Simulation summary

Ta3HfC4 (Pm-3m), point defect O_C (next to 2 Hf and 4 Ta), 1 in 16 | DFT-PBEsol (remark: doubtful: it includes the strain energy of another functional's geometry) | energy of substitution: -3.06 eV
Sc2Ge2Te5 (P-3m1), Sb substituting for Te (next to 3 Sc), 1 in 20 | DFT (LDA) (remark: doubtful: it includes the strain energy of another functional's geometry) | energy of substitution: 1.88 eV
Pb2SSe (P4mm) | hybrid DFT (HSE06) | computed largest gap near EF: 0.626 eV | computed ε(lowest unoccupied) − ε(highest occupied): 0.626 eV [lab value: PbS0.5Se0.5 (alloy, Fm-3m): band gap 0.33 eV (300 K)]
Ga4AlAs4Sb (Imm2) | DFT-PBE | polycrystalline shear modulus in the Voigt-Reuss-Hill approximation: 37.28 GPa | polycrystalline Young's modulus (Hill): 92.12 GPa